First-principles data

Crystal & Space group & System & Method & Remark & Result & experimental value \\
\hline
LiMoSO & R3m, No. 160 & at 15 GPa & PBEsol & - & volume change -10.67 % & - \\
AlB3N4 & Pmm2, No. 25 & at 4 GPa & PBE+D3(BJ) & - & distance from B to its farthest first-shell neighbor 1.575 Å; volume change -8.986 % & - \\
wurtzite GaN & P63mc & +0.5% uniaxial strain along [11-20] & PET-OMat-S (machine-learned potential) & - & strain energy per atom 0.306 meV atom⁻¹; uniaxial stress (tension positive) 1.582 GPa & - \\
Sm6CoNiSn & Immm, No. 71 & - & PBE & - & heat of formation -0.31 eV per atom & - \\
ScInN2 & R-3m, No. 166 & +3% uniaxial strain along [1-100] & PBE & - & calculated minimum direct band gap 2.073 eV & - \\
CuCdSn2O6 & R3, No. 146 & at 10 GPa & PBEsol & - & net spin moment 0.10 μB/atom & - \\
Ti2VTa2C5 & R-3m & - & PBEsol & - & heat of formation -0.76 eV per atom & - \\
BaCaSn2O6 & P4/mmm, No. 123 & - & vdW-DF-cx & doubtful: it includes the strain energy of another functional's geometry & heat of formation -2.28 eV per atom & - \\
GeSSe & - & atomically thin sheet, on the lattice of SnSSe & PBE & - & mean nearest-neighbour (NN) spacing 2.577 Å; vertical distance between the top and bottom atoms 2.778 Å; average distance from the Ge site to its 6 nearest neighbors 2.590 Å & - \\
SnPb4Si & P3m1 & at 4.5 GPa & PBE & - & electronic DOS in a window of about ±0.4 eV centered on the Fermi energy 0.265 states/eV per atom & - \\
HfSSe & - & atomically thin sheet, +3.2% uniaxial strain along a shortest lattice vector & PBEsol & without LO-TO splitting & highest phonon wavenumber at q = 0 (without LO–TO splitting) 302 cm-1 & - \\
alpha-Hf & - & - & PET-OMAD-S (machine-learned potential) & without LO-TO splitting & highest phonon wavenumber at q = 0 (without LO–TO splitting) 116 cm-1 & - \\
GaAlO3 & R-3, No. 148 & - & HSE06@PBE & - & calculated band gap 5.86 eV & GaAlO3 (alloy, R-3c): band gap = 6.45 eV (film, XPS energy-loss onset) \\
C15 ZrMo2 & Fd-3m, No. 227 & - & LDA & - & electronic DOS in a window of about ±0.2 eV centered on the Fermi energy 0.534 states/eV per atom & - \\
In2Sb2PAs3 & Pmm2, No. 25 & - & PBE & - & electronic DOS in a window of about ±0.2 eV centered on the Fermi energy 0.271 states/eV per atom & - \\
beta-Zn2P2O7 & - & - & PBE & - & volume per atom 11.2 Å3/atom & Zn2P2O7 (C2/c): volume = 11.02 Å³/atom (350 K, diffraction) \\
ZnCl2 & R-3m, No. 166 & - & PBE+D3(BJ) & - & minimum optical phonon frequency ω_min at the Γ point (imaginary modes negative) 120.2 cm-1; orientationally averaged electronic relative permittivity ε_r,∞ 3.560; n_∞ (orientational average) 1.887; optical birefringence (extraordinary minus ordinary) -0.203 & ZnCl2 (α, I-42d): refractive index = 1.713 (at 589 nm, higher of two principal indices) \\
α-Bi2O3 & P21/c & - & PBEsol & - & CBM effective mass 0.99 mₑ & - \\
VSn3S4Se4 & P-3m1, No. 164 & - & PBE+D3(BJ) & - & a-axis length 3.656 Å; lattice constant c 23.23 Å; ρ 5.256 g cm⁻³; mean nearest-neighbour (NN) spacing 2.588 Å; shortest S–neighbor distance in the first coordination shell 2.578 Å; distance from S to its farthest first-shell neighbor 2.582 Å & - \\
ScGa2In3N6 & Cm & - & PET-MAD-S 1.6 (machine-learned potential) & - & Voigt–Reuss–Hill shear modulus 65.31 GPa; Hill-averaged Young's modulus 171.2 GPa; ν_VRH 0.311; polycrystalline longitudinal elastic wave velocity v_l 6.249 km s⁻¹; isotropic aggregate V_S 3.274 km s⁻¹; elastic Debye temperature θ_D 453.2 K & - \\
InAl2N3 & Cm, No. 8 & -2.4% biaxial strain in the (010) plane & PBE & - & strain energy per atom 14.81 meV atom⁻¹; average in-plane stress (tensile positive) -7.930 GPa & - \\
ErHf & P-6m2 & - & r2SCAN+D3(BJ) & - & electronic DOS in a window of about ±0.2 eV centered on the Fermi energy 3.022 states/eV per atom; average Fermi velocity 1.310 10⁵ m/s; spin polarization P close to the Fermi level -57.87 %; maximum atom-resolved spin moment 2.811 Bohr magnetons & - \\
Sr2Ag5Cd5 & P-6m2, No. 187 & - & AM05 & doubtful & electronic DOS in a window of about ±0.4 eV centered on the Fermi energy 0.485 states/eV per atom & - \\
IrCuAl6 & P-6m2, No. 187 & - & PBE & - & calculated band gap 0.00 eV & - \\
NbNO & I4_1md, No. 109 & +2% uniaxial strain along [110], other dimensions held & WC & - & calculated minimum direct band gap 1.328 eV & NbNO (P21/c): band gap = 2.1 eV (film) \\
Ga3As2Sb & I-4m2 & on the lattice of Al3As2Sb & r2SCAN & - & compression modulus 62 GPa & - \\
YAlO3 & R-3c & +1.5% biaxial strain in the (0001) plane & PET-OMat-S (machine-learned potential) & - & strain energy per atom 6.707 meV atom⁻¹; average in-plane stress (tensile positive) 6.785 GPa & - \\
ferrite (Fe) & - & +3% biaxial strain in the (001) plane & SevenNet-l3i5 (machine-learned potential) & - & volume per atom 11.7 Å3/atom & unstrained Fe (Im-3m): volume = 11.73 Å³/atom (diffraction) \\
CdZnS2 & P3m1, No. 156 & -2.4% uniaxial strain along [0001] & PBE & - & volume per atom 22.7 Å3/atom & - \\
SiGe & P-3m1, No. 164 & +4.5% biaxial strain in the (0001) plane, other dimensions held & GFN1-xTB (tight binding) & doubtful: the gap is so narrow that the bands may be crossed or inverted & calculated minimum direct band gap 0.034 eV & - \\
YMn3Nb3Ge6 & P6mm, No. 183 & - & MACE-MPA-0 (machine-learned potential) & - & compression modulus 130 GPa & - \\
WMo3N4 & P3m1, No. 156 & P3m1 order with 6% unlike pairs & MACE-MPA-0 (machine-learned potential) & - & volume per atom 9.9 Å3/atom & - \\